pyrite-type GeN2 in Pa-3 by CAM-B3LYP -> theoretical max. energy gap near EF 6.935 eV, theoretical E_gap (HOMO-LUMO) 6.935 eV
spinel Mg2SiO4, Mg-site Zn, substitution level 1/16 by r2SCAN+rVV10 -> theoretical max. energy gap near EF 5.410 eV, theoretical E_gap (HOMO-LUMO) 5.410 eV [measured: undoped Mg2SiO4 (forsterite, Pnma): band gap = 8.7 eV (300 K, normal-incidence specular reflectance)]
cinnabar (HgS), S-site Sn, substitution level 1/12 by CAM-B3LYP -> theoretical max. energy gap near EF 3.728 eV, theoretical E_gap (HOMO-LUMO) 3.728 eV [measured: undoped HgS (α (cinnabar), P3121): band gap = 2.03 eV (298 K, direct)]
fergusonite LuNbO4 by DFT-HSE06 -> theoretical max. energy gap near EF 5.290 eV, theoretical E_gap (HOMO-LUMO) 5.290 eV
MnSe in I-4m2, tetragonal, Mn-site Cu, substitution level 1/16 by DFT-HSE06 -> theoretical max. energy gap near EF 2.177 eV, theoretical E_gap (HOMO-LUMO) 0.666 eV, cell spin magnetic moment 4 μB, highest spin moment of any atom 4.492 μB [measured: undoped MnSe (NaCl type, Fm-3m): band gap = 2.5 eV]
ScTl2InBr6 in R3, rhombohedral by DFT-HSE06 -> theoretical max. energy gap near EF 3.459 eV, theoretical E_gap (HOMO-LUMO) 3.459 eV
BiIn3Se6 in P21/m, monoclinic, Bi-site Pb, substitution level 1/4 by r2SCAN+D3(BJ) -> theoretical max. energy gap near EF 1.333 eV, theoretical E_gap (HOMO-LUMO) 0.000 eV
K6CuSi2O8 in P-1, triclinic, O-site F (site 4 of 4), substitution level 1/16 by vdW-DF2 (remark: doubtful) -> theoretical max. energy gap near EF 0.767 eV
W2Mo3S5Se5 in Cm, monoclinic by r2SCAN+rVV10 -> theoretical max. energy gap near EF 1.039 eV, theoretical E_gap (HOMO-LUMO) 1.039 eV
CdZnSSe in P-4m2, tetragonal, Zn-site Cu (next to 4 S), substitution level 1/8 by OFR2 -> theoretical max. energy gap near EF 0.995 eV, theoretical E_gap (HOMO-LUMO) 0.000 eV [measured: Cd0.5Zn0.5S0.5Se0.5 (wurtzite, P63mc): band gap = 2.43 eV (film, 300 K, optical transmission)]
InNH5OF4 in P-1, triclinic by DFT-PBEsol -> theoretical max. energy gap near EF 4.812 eV, theoretical E_gap (HOMO-LUMO) 4.812 eV
MgCd2HgTe4 in P3m1 by N12 -> theoretical max. energy gap near EF 0.353 eV, theoretical E_gap (HOMO-LUMO) 0.353 eV
In4AlSb5 in I-4, tetragonal, Al-site Ti, substitution level 1/4 by HSE06+SOC (remark: doubtful: the run may have ended in a false, metastable or unconverged electronic or spin state) -> theoretical max. energy gap near EF 0.592 eV, theoretical E_gap (HOMO-LUMO) 0.187 eV, highest spin moment of any atom 0.026 μB
Ga7P6As in R3, rhombohedral, P-site S (site 1 of 2), substitution level 1/12 by DFT-r2SCAN -> theoretical max. energy gap near EF 1.794 eV, theoretical E_gap (HOMO-LUMO) 0.000 eV
CuInTe2 in I-42d, Bi substituting for Te, 5% Bi by DFT-HSE06 -> theoretical max. energy gap near EF 0.743 eV, theoretical E_gap (HOMO-LUMO) 0.000 eV [measured: undoped CuInTe2 (I-42d): band gap = 1.0 eV]
Ga6P2As3Sb in Pmm2, orthorhombic by DFT-r2SCAN -> theoretical max. energy gap near EF 0.717 eV, theoretical E_gap (HOMO-LUMO) 0.717 eV
Na2SrSnCl6 in R3, rhombohedral, neutral Cl vacancy (site 1 of 2), calculated in a cell of 30 atoms by DFT-HSE06 -> theoretical max. energy gap near EF 2.453 eV, theoretical E_gap (HOMO-LUMO) 1.554 eV, cell spin magnetic moment 1 μB, highest spin moment of any atom 0.316 μB
Rb2CaMgSb2 in P-4m2 by GW (G0W0@HSE06) -> theoretical max. energy gap near EF 2.066 eV, theoretical E_gap (HOMO-LUMO) 2.066 eV
In5Al2As7 in I-4m2, tetragonal by DFT-HSE06 -> theoretical max. energy gap near EF 0.944 eV, theoretical E_gap (HOMO-LUMO) 0.944 eV
Ga4Al3P2As5 in Cm, monoclinic, neutral As vacancy (site 5 of 5), calculated in a cell of 42 atoms by DFT-HSE06 -> theoretical max. energy gap near EF 0.835 eV, theoretical E_gap (HOMO-LUMO) 0.589 eV, cell spin magnetic moment 1 μB, highest spin moment of any atom 0.180 μB
Ga2AlP3 in Pm, monoclinic, Al-site Cd (site 1 of 2), substitution level 1/4 by r2SCAN+D3(BJ)-ATM -> theoretical max. energy gap near EF 1.626 eV, theoretical E_gap (HOMO-LUMO) 0.000 eV
ε-FeSi, Fe-site Ti, x_Ti = 12.5% by PBE0 (remark: doubtful) -> theoretical max. energy gap near EF 1.282 eV, theoretical E_gap (HOMO-LUMO) 1.282 eV [measured: undoped FeSi (B20 cubic chiral, P213): band gap = 0.06 eV (single crystal, electrical resistivity)]
Y2H2ClI3 in P3m1, trigonal by HISS -> theoretical max. energy gap near EF 4.332 eV, theoretical E_gap (HOMO-LUMO) 4.332 eV
Sr3TiO5 in I4/mcm, tetragonal by DFT-HSE06 -> theoretical max. energy gap near EF 4.711 eV, theoretical E_gap (HOMO-LUMO) 4.711 eV